{"formula": "Cd₅STe₂Se₂", "sg": "C2/m, no. 12", "xc": "r²SCAN", "remark": "doubtful: the cell and its end members may not have kept one structure", "energy of mixing from Cd5SSe4 and Cd5STe4 in the I4/m structure [meV/atom]": 15.10}
{"formula": "Y5GeTe4", "sg": "I4/m", "case": "(001) surface, 12.0 Å film", "xc": "r2SCAN+rVV10", "calculated band gap [eV]": 0.0}
{"formula": "FeRh4PtGa2", "sg": "P4/mmm", "xc": "PBEsol+DMFT", "calculated band gap [eV]": 0.0}
{"formula": "In₄As₃Sb", "sg": "P1, no. 1", "case": "neutral vacancy on the In sublattice (site 5 of 5), 32-atom supercell, referenced to the pure elements", "xc": "HSE", "remark": "doubtful: it includes the strain energy of another functional's geometry", "defect formation energy [eV]": 4.3}
{"formula": "LiGaSi₂O₆ clinopyroxene", "sg": "C2/c, no. 15", "case": "Ge substituting for Si, sublattice concentration 1/8", "xc": "r2SCAN+D3(BJ)", "remark": "doubtful: the cell isn't fully relaxed", "calculated widest gap near the Fermi level [eV]": 5.217, "calculated gap between filled and empty levels [eV]": 5.217}
{"formula": "cristobalite-type PNO", "sg": "I2₁2₁2₁, no. 24", "xc": "PBE0", "calculated widest gap near the Fermi level [eV]": 7.573, "calculated gap between filled and empty levels [eV]": 7.573}
{"formula": "Ga₃PAs₂", "sg": "Pm, no. 6", "case": "neutral P interstitial, 24-atom supercell, referenced to the pure elements", "xc": "PET-MAD-S 1.6 (machine-learned potential)", "defect formation energy [eV]": 3.2}
{"formula": "(11-20) lanthanum lutetium oxide surface", "sg": "P3m1, no. 156", "case": "3.7-Å-thick slab", "xc": "SCAN", "remark": "doubtful: it includes the strain energy of another functional's geometry", "surface energy [J/m2]": 1.1}
{"formula": "ScTiGe4", "sg": "Amm2", "case": "(010) surface, 7.5 Å film", "xc": "MACE-MPA-0 (machine-learned potential)", "surface energy [J/m2]": 1.4}
{"formula": "EuCuGa2", "sg": "Cmcm", "xc": "GGA-PBEsol", "net moment [μB/atom]": 1.7}
{"formula": "RhPt₂Al₄", "sg": "R-3m, no. 166", "xc": "PET-OMat-S (machine-learned potential)", "bulk modulus [GPa]": 158}
{"formula": "Hf₂SSe₃", "sg": "P3m1, no. 156", "case": "vanadium substituting for Hf (next to 3 S and 3 Se), sublattice concentration 1/8", "xc": "rev-vdW-DF2", "remark": "doubtful: the moment doesn't fit the electron count, so bands are partly filled on this k-mesh", "net spin moment of the cell [μB]": 1.152, "largest spin moment on one atom [μB]": 1.239}
{"formula": "(11-20) FeIr₂Pd surface", "sg": "R-3m, no. 166", "case": "5.4-Å-thick slab", "xc": "HSE", "remark": "doubtful: it includes the strain energy of another functional's geometry", "surface energy [J/m2]": 2.5}
{"formula": "(010) Sr₅SnSe₆ surface", "sg": "C2/m, no. 12", "case": "19.6-Å-thick slab", "xc": "GGA-PBEsol", "calculated band gap [eV]": 1.7}
{"formula": "Nb₂Ir₂GaBi", "sg": "Fdd2, no. 43", "xc": "r2SCAN+rVV10", "calculated widest gap near the Fermi level [eV]": 0.687, "calculated gap between filled and empty levels [eV]": 0.687}
{"formula": "Pb₄SnSe₄Te", "sg": "Cm, no. 8", "xc": "HSE", "calculated widest gap near the Fermi level [eV]": 0.666, "calculated gap between filled and empty levels [eV]": 0.666, "observed": "Pb4SnSe4Te (alloy, Fm-3m): band gap = 0.14 eV (300 K, handbook value)"}
{"formula": "(10-10) CoAl₅ surface", "sg": "P-3m1, no. 164", "case": "12.1-Å-thick slab", "xc": "optB88-vdW", "work function [eV]": 3.9}
{"formula": "Rb₂GeClIBr₂", "sg": "Immm, no. 71", "xc": "HSE", "hole mass (harmonic mean over directions) [m_e]": 0.150}
{"formula": "SrCoSeO6", "sg": "P312", "case": "(11-20) surface, 4.9 Å film", "xc": "GGA-PBEsol", "calculated band gap [eV]": 1.0}
{"formula": "Ni₆AgS₈", "sg": "R-3, no. 148", "case": "Se substituting for S (next to 1 Ag and 3 Ni), sublattice concentration 1/16", "xc": "r2SCAN+SOC", "remark": "doubtful: it includes the strain energy of another functional's geometry", "substitution energy [eV]": 0.3}
{"formula": "ZrTi₂H₄", "sg": "Fd-3m, no. 227", "xc": "B1WC", "remark": "doubtful", "calculated widest gap near the Fermi level [eV]": 0.408, "calculated gap between filled and empty levels [eV]": 0.408}
{"formula": "Ta₈Pb", "sg": "I4/mmm, no. 139", "xc": "HSE", "volume [Å³/atom]": 19}
{"formula": "Ge5Si3C2", "sg": "Imm2", "case": "(100) surface, 7.2 Å film", "xc": "mBEEF", "density of states within about 0.2 eV of the Fermi level [states/eV per atom]": 0.255}
{"formula": "Cs2VOF5", "sg": "I4mm", "case": "(100) surface, 6.2 Å film", "xc": "optPBE-vdW", "ionization energy [eV]": 7.7}